DFT results

Crystal, Space group, Case, Functional, Remark, Result, experimental value
Li2CrCl4, C2/c, "K substituting for Li (6-fold site), 1 in 8", HSE06, not the ground state; doubtful, computed largest gap near E_F 3.352 eV, -
Sn2TeS6, P-31m, "N substituting for S, 1 in 18", rVV10, -, computed largest gap near E_F 0.570 eV; computed E_LUMO − E_HOMO 0.000 eV, -
monoclinic Ga2Sc2GeO8, C2/m, -, HSE06, -, computed largest gap near E_F 4.856 eV; computed E_LUMO − E_HOMO 4.856 eV, -
orthorhombic dicalcium aluminate, Ima2, "As substituting for O (As_O) (site 1 of 3), 10% As-doped", HSE06, -, computed largest gap near E_F 1.562 eV; computed E_LUMO − E_HOMO 1.283 eV; cell spin magnetic moment 1 μB; maximum local spin moment 0.504 μB, -
Cs2NaTlF6, Fm-3m, "neutral Na interstitial, 40-atom cell", HSE06, doubtful, computed largest gap near E_F 4.571 eV; cell spin magnetic moment 1 μB; maximum local spin moment 0.201 μB, -
triclinic silica, P-1, "Mg substituting for Si (Mg_Si) (site 2 of 2), substituted fraction x = 1/12", r2SCAN0, -, computed largest gap near E_F 4.652 eV; computed E_LUMO − E_HOMO 2.284 eV; cell spin magnetic moment 2 μB; maximum local spin moment 0.676 μB, undoped SiO2 (phase not stated): band gap 9.0 eV (indirect)
monoclinic ZrSSe, P2/m, "neutral Zr vacancy (V_Zr) (next to 2 S and 4 Se), supercell size: 24 atoms", LDA, -, computed largest gap near E_F 0.366 eV; computed E_LUMO − E_HOMO 0.366 eV, "undoped ZrSSe (alloy, P-3m1): band gap 1.32 eV (optical absorption)"
rhombohedral CuK3C4N4, R3c, "neutral N vacancy (V_N) (site 1 of 2), supercell size: 24 atoms", HSE06, -, computed largest gap near E_F 2.781 eV; computed E_LUMO − E_HOMO 2.781 eV; cell spin magnetic moment 3 μB; maximum local spin moment 1.704 μB, -